Q: What does PET-OMAD-S (machine-learned potential) give for Al2BN3 (P3m1)?
A: The mean atomic volume is 9.0 Å3/atom.

Q: What does MEAM (force field) give for NiCu (P-6m2) (-3% biaxial strain in the (0001) plane)?
A: The energy difference ΔE with respect to the unstrained lattice is 26.51 meV atom⁻¹ and the mean in-plane normal stress in the tension-positive convention is -13.62 GPa.

Q: What does SevenNet-0 (machine-learned potential) give for Ti4Fe2CN (P-3m1)?
A: The C44 is 65.39 GPa.

Task: estimate the DFT-PBEsol result for HfZrTiO6 (Imm2) (remark: doubtful).
Answer: effective mass of electrons 1.58 m₀

Q: What does MACE-MPA-0 (machine-learned potential) give for SnGeSi2O8 (P3) ((0001) in-plane biaxial strain of +0.8%)?
A: The mean atomic volume is 18.6 Å3/atom.

Q: What does DFT-r2SCAN give for LiAgB2C2 (P-3m1)?
A: The density of states within about 0.2 eV of the Fermi energy is 0.047 states/eV per atom, the C11 is 584.7 GPa, the C12 is 121.4 GPa, the C13 is 32.41 GPa, the C33 is 202.3 GPa and the C44 is -69.58 GPa.

Q: What does DFT-PBE give for NbVP2 (Imm2) ((001) in-plane biaxial strain of -4.5%, no out-of-plane cell relaxation)?
A: The average distance from each atom to its closest neighbor is 2.367 angstrom, the shortest center-to-vertex distance in the V coordination polyhedron is 2.335 angstrom and the distance from V to its farthest first-shell neighbor is 2.359 angstrom.

Task: estimate the PBEsol+D3(BJ) result for AlN ((0001) in-plane biaxial strain of -2.4%) (remark: without LO-TO splitting).
Answer: highest phonon wavenumber at q = 0 (without LO–TO splitting) 752 1/cm
Experiment gives AlN (F-43m) a highest zone-centre phonon of 646 cm⁻¹ (film, infrared spectroscopic ellipsometry).